DFT results

Crystal; Space group; measured; Functional; Result
GaGdCl; #164; -; Boltzmann equation in r2SCAN+rVV10; "fraction of the phonon thermal conductivity carried by interband tunneling at room temperature (r2SCAN BTE) 1.11 %; average frequency-normalised phonon linewidth at room temperature (Boltzmann transport, r2SCAN) 0.94 %"
Mg2In2SeS4; P-3m1; -; Boltzmann equation in r2SCAN+rVV10; "fraction of the phonon thermal conductivity carried by interband tunneling at room temperature (r2SCAN BTE) 2.45 %; κph anisotropy ratio (max/min, 300 K, r2SCAN-BTE) 5.64; lattice thermal conductivity along the least conductive direction at room temperature (BTE, r2SCAN) 1.60 W/mK; average frequency-normalised phonon linewidth at room temperature (Boltzmann transport, r2SCAN) 2.27 %; direction-averaged lattice thermal conductivity κL at room temperature from dispersion-corrected r2SCAN 6.55 W/mK"
trithorium tetranitride (Th3N4); #166; -; Boltzmann equation in r2SCAN; "fraction of the phonon thermal conductivity carried by interband tunneling at room temperature (r2SCAN BTE) 5.90 %; κph anisotropy ratio (max/min, 300 K, r2SCAN-BTE) 1.30; lattice thermal conductivity along the least conductive direction at room temperature (BTE, r2SCAN) 4.55 W/mK; average frequency-normalised phonon linewidth at room temperature (Boltzmann transport, r2SCAN) 3.28 %; κl,avg at room temperature (r²SCAN) 5.47 W/mK"
β-GaS; P63/mmc; thermal conductivity = 10 W/(m K) (single crystal, in the basal plane, 295 K, steady-state heat flow); Boltzmann equation in r2SCAN+rVV10; "fraction of the phonon thermal conductivity carried by interband tunneling at room temperature (r2SCAN BTE) 0.16 %; κph anisotropy ratio (max/min, 300 K, r2SCAN-BTE) 13.32; lattice thermal conductivity along the least conductive direction at room temperature (BTE, r2SCAN) 3.07 W/mK; average frequency-normalised phonon linewidth at room temperature (Boltzmann transport, r2SCAN) 0.47 %; directionally averaged lattice thermal conductivity κL at room temperature from the r2SCAN phonon BTE 28.24 W/mK"
hexagonal lanthanum oxysulphide; -; thermal conductivity = 0.05 W/(cm K) (hexagonal, single crystal); Boltzmann equation in r2SCAN+rVV10; "fraction of the phonon thermal conductivity carried by interband tunneling at room temperature (r2SCAN BTE) 0.97 %; κph anisotropy ratio (max/min, 300 K, r2SCAN-BTE) 1.36; lattice thermal conductivity along the least conductive direction at room temperature (BTE, r2SCAN) 9.84 W/mK; average frequency-normalised phonon linewidth at room temperature (Boltzmann transport, r2SCAN) 1.57 %; direction-averaged lattice thermal conductivity κL at room temperature from dispersion-corrected r2SCAN 12.18 W/mK"
GaKSb4; #62; -; Boltzmann equation in r2SCAN+rVV10; "fraction of the phonon thermal conductivity carried by interband tunneling at room temperature (r2SCAN BTE) 4.58 %; κph anisotropy ratio (max/min, 300 K, r2SCAN-BTE) 4.58; lattice thermal conductivity along the least conductive direction at room temperature (BTE, r2SCAN) 0.73 W/mK; average frequency-normalised phonon linewidth at room temperature (Boltzmann transport, r2SCAN) 1.47 %; direction-averaged lattice thermal conductivity κL at room temperature from dispersion-corrected r2SCAN 1.63 W/mK"
Sr3Ge2O7; #139; -; Boltzmann equation in r2SCAN; "fraction of the phonon thermal conductivity carried by interband tunneling at room temperature (r2SCAN BTE) 6.96 %; κph anisotropy ratio (max/min, 300 K, r2SCAN-BTE) 1.76; lattice thermal conductivity along the least conductive direction at room temperature (BTE, r2SCAN) 5.18 W/mK; average frequency-normalised phonon linewidth at room temperature (Boltzmann transport, r2SCAN) 2.50 %; κl,avg at room temperature (r²SCAN) 7.8 W/mK"
SnCdAg2Te3Se; #8; -; Boltzmann equation in r2SCAN+rVV10; "fraction of the phonon thermal conductivity carried by interband tunneling at room temperature (r2SCAN BTE) 13.90 %; κph anisotropy ratio (max/min, 300 K, r2SCAN-BTE) 1.30; lattice thermal conductivity along the least conductive direction at room temperature (BTE, r2SCAN) 0.62 W/mK; average frequency-normalised phonon broadening at room temperature from r2SCAN including dispersion interactions 6.9 %; directionally averaged lattice thermal conductivity κL at room temperature from the r2SCAN phonon BTE 0.73 W/mK"
kesterite Ag2ZnGeS4; I-4; -; Boltzmann equation in r2SCAN+rVV10; "fraction of the phonon thermal conductivity carried by interband tunneling at room temperature (r2SCAN BTE) 19.49 %; κph anisotropy ratio (max/min, 300 K, r2SCAN-BTE) 1.26; lattice thermal conductivity along the least conductive direction at room temperature (BTE, r2SCAN) 0.57 W/mK; average frequency-normalised phonon linewidth at room temperature (Boltzmann transport, r2SCAN) 4.32 %; directionally averaged lattice thermal conductivity κL at room temperature from the r2SCAN phonon BTE 0.67 W/mK"
SnBe2GeAs4; #82; -; Boltzmann equation in r2SCAN; "fraction of the phonon thermal conductivity carried by interband tunneling at room temperature (r2SCAN BTE) 0.21 %; κph anisotropy ratio (max/min, 300 K, r2SCAN-BTE) 1.19; lattice thermal conductivity along the least conductive direction at room temperature (BTE, r2SCAN) 26.57 W/mK; mode-averaged phonon linewidth normalized by frequency at room temperature with the r2SCAN meta-GGA 0.3 %; κl,avg at room temperature (r²SCAN) 30.01 W/mK"
ZnCu2GeSe2S2; #31; -; Boltzmann equation in r2SCAN; "fraction of the phonon thermal conductivity carried by interband tunneling at room temperature (r2SCAN BTE) 2.00 %; κph anisotropy ratio (max/min, 300 K, r2SCAN-BTE) 1.40; lattice thermal conductivity along the least conductive direction at room temperature (BTE, r2SCAN) 4.71 W/mK; average frequency-normalised phonon linewidth at room temperature (Boltzmann transport, r2SCAN) 2.20 %; κl,avg at room temperature (r²SCAN) 5.9 W/mK"
Mg11Ba6F34; #2; -; Boltzmann equation in r2SCAN; "fraction of the phonon thermal conductivity carried by interband tunneling at room temperature (r2SCAN BTE) 40.00 %; κph anisotropy ratio (max/min, 300 K, r2SCAN-BTE) 1.16; lattice thermal conductivity along the least conductive direction at room temperature (BTE, r2SCAN) 1.67 W/mK; average frequency-normalised phonon linewidth at room temperature (Boltzmann transport, r2SCAN) 3.40 %; κl,avg at room temperature (r²SCAN) 1.8 W/mK"
CuMgInTe3; Cm; -; Boltzmann equation in r2SCAN+rVV10; "fraction of the phonon thermal conductivity carried by interband tunneling at room temperature (r2SCAN BTE) 0.69 %; κph anisotropy ratio (max/min, 300 K, r2SCAN-BTE) 1.31; lattice thermal conductivity along the least conductive direction at room temperature (BTE, r2SCAN) 5.50 W/mK; average frequency-normalised phonon linewidth at room temperature (Boltzmann transport, r2SCAN) 1.36 %; direction-averaged lattice thermal conductivity κL at room temperature from dispersion-corrected r2SCAN 6.19 W/mK"
scheelite-type lutetium vanadate; -; LuVO4 (I41/amd): thermal conductivity = 7.5 W/(m K) (single crystal, along a, undoped, approximate literature average); Boltzmann equation in r2SCAN; "fraction of the phonon thermal conductivity carried by interband tunneling at room temperature (r2SCAN BTE) 5.74 %; κph anisotropy ratio (max/min, 300 K, r2SCAN-BTE) 1.24; lattice thermal conductivity along the least conductive direction at room temperature (BTE, r2SCAN) 5.42 W/mK; average frequency-normalised phonon linewidth at room temperature (Boltzmann transport, r2SCAN) 1.81 %; κl,avg at room temperature (r²SCAN) 6.3 W/mK"
Li2Ca2Si5O13; P-1; -; Boltzmann equation in r2SCAN; "fraction of the phonon thermal conductivity carried by interband tunneling at room temperature (r2SCAN BTE) 38.00 %; κph anisotropy ratio (max/min, 300 K, r2SCAN-BTE) 1.51; lattice thermal conductivity along the least conductive direction at room temperature (BTE, r2SCAN) 1.65 W/mK; average frequency-normalised phonon linewidth at room temperature (Boltzmann transport, r2SCAN) 3.80 %; κl,avg at room temperature (r²SCAN) 2.12 W/mK"
ZrHf3O8; #1; -; Boltzmann equation in r2SCAN; "fraction of the phonon thermal conductivity carried by interband tunneling at room temperature (r2SCAN BTE) 4.00 %; κph anisotropy ratio (max/min, 300 K, r2SCAN-BTE) 1.18; lattice thermal conductivity along the least conductive direction at room temperature (BTE, r2SCAN) 8.56 W/mK; average frequency-normalised phonon linewidth at room temperature (Boltzmann transport, r2SCAN) 1.80 %; directionally averaged lattice thermal conductivity κL at room temperature from the r2SCAN phonon BTE 9.36 W/mK; average lattice thermal conductivity at room temperature for a grain size of 20 nm (r2SCAN) 3.76 W/mK"
ZrTe4; #124; -; Boltzmann equation in r2SCAN; "fraction of the phonon thermal conductivity carried by interband tunneling at room temperature (r2SCAN BTE) 2.01 %; average frequency-normalised phonon linewidth at room temperature (Boltzmann transport, r2SCAN) 1.43 %"
zinc-blende magnesium selenide; #216; -; Boltzmann equation in r2SCAN+rVV10; "fraction of the phonon thermal conductivity carried by interband tunneling at room temperature (r2SCAN BTE) 1.00 %; κph anisotropy ratio (max/min, 300 K, r2SCAN-BTE) 1.00; lattice thermal conductivity along the least conductive direction at room temperature (BTE, r2SCAN) 25.40 W/mK; average frequency-normalised phonon linewidth at room temperature (Boltzmann transport, r2SCAN) 0.70 %; direction-averaged lattice thermal conductivity κL at room temperature from dispersion-corrected r2SCAN 25.4 W/mK"
GaSiP; Imm2; -; Boltzmann equation in r2SCAN+rVV10; "fraction of the phonon thermal conductivity carried by interband tunneling at room temperature (r2SCAN BTE) 0.17 %; κph anisotropy ratio (max/min, 300 K, r2SCAN-BTE) 1.15; lattice thermal conductivity along the least conductive direction at room temperature (BTE, r2SCAN) 47.16 W/mK; average frequency-normalised phonon linewidth at room temperature (Boltzmann transport, r2SCAN) 0.56 %; direction-averaged lattice thermal conductivity κL at room temperature from dispersion-corrected r2SCAN 49.7 W/mK"
AlGa2As3; #119; -; Boltzmann equation in r2SCAN+rVV10; "fraction of the phonon thermal conductivity carried by interband tunneling at room temperature (r2SCAN BTE) 0.21 %; κph anisotropy ratio (max/min, 300 K, r2SCAN-BTE) 1.42; lattice thermal conductivity along the least conductive direction at room temperature (BTE, r2SCAN) 27.89 W/mK; average frequency-normalised phonon broadening at room temperature from r2SCAN including dispersion interactions 0.4 %; directionally averaged lattice thermal conductivity κL at room temperature from the r2SCAN phonon BTE 35.78 W/mK"
LaGaOSe2; Pca21; -; Boltzmann equation in r2SCAN; "fraction of the phonon thermal conductivity carried by interband tunneling at room temperature (r2SCAN BTE) 4.23 %; κph anisotropy ratio (max/min, 300 K, r2SCAN-BTE) 2.54; lattice thermal conductivity along the least conductive direction at room temperature (BTE, r2SCAN) 2.06 W/mK; average frequency-normalised phonon linewidth at room temperature (Boltzmann transport, r2SCAN) 1.58 %; directionally averaged lattice thermal conductivity κL at room temperature from the r2SCAN phonon BTE 3.93 W/mK"
Mg4Nb2O9; P-3c1; -; Boltzmann equation in r2SCAN; "fraction of the phonon thermal conductivity carried by interband tunneling at room temperature (r2SCAN BTE) 8.22 %; κph anisotropy ratio (max/min, 300 K, r2SCAN-BTE) 1.07; lattice thermal conductivity along the least conductive direction at room temperature (BTE, r2SCAN) 7.44 W/mK; average frequency-normalised phonon linewidth at room temperature (Boltzmann transport, r2SCAN) 1.77 %; κl,avg at room temperature (r²SCAN) 7.6 W/mK"
CdAl4As4Se; R3m; -; Boltzmann equation in r2SCAN; "fraction of the phonon thermal conductivity carried by interband tunneling at room temperature (r2SCAN BTE) 0.63 %; κph anisotropy ratio (max/min, 300 K, r2SCAN-BTE) 3.88; lattice thermal conductivity along the least conductive direction at room temperature (BTE, r2SCAN) 5.43 W/mK; average frequency-normalised phonon linewidth at room temperature (Boltzmann transport, r2SCAN) 0.62 %; directionally averaged lattice thermal conductivity κL at room temperature from the r2SCAN phonon BTE 15.84 W/mK; average lattice thermal conductivity at room temperature for a grain size of 20 nm (r2SCAN) 3.98 W/mK"
Zn3MgO4; #8; -; Boltzmann equation in r2SCAN; "fraction of the phonon thermal conductivity carried by interband tunneling at room temperature (r2SCAN BTE) 1.00 %; κph anisotropy ratio (max/min, 300 K, r2SCAN-BTE) 1.21; lattice thermal conductivity along the least conductive direction at room temperature (BTE, r2SCAN) 26.40 W/mK; average frequency-normalised phonon linewidth at room temperature (Boltzmann transport, r2SCAN) 0.90 %; directionally averaged lattice thermal conductivity κL at room temperature from the r2SCAN phonon BTE 28.39 W/mK; average lattice thermal conductivity at room temperature for a grain size of 20 nm (r2SCAN) 7.1 W/mK"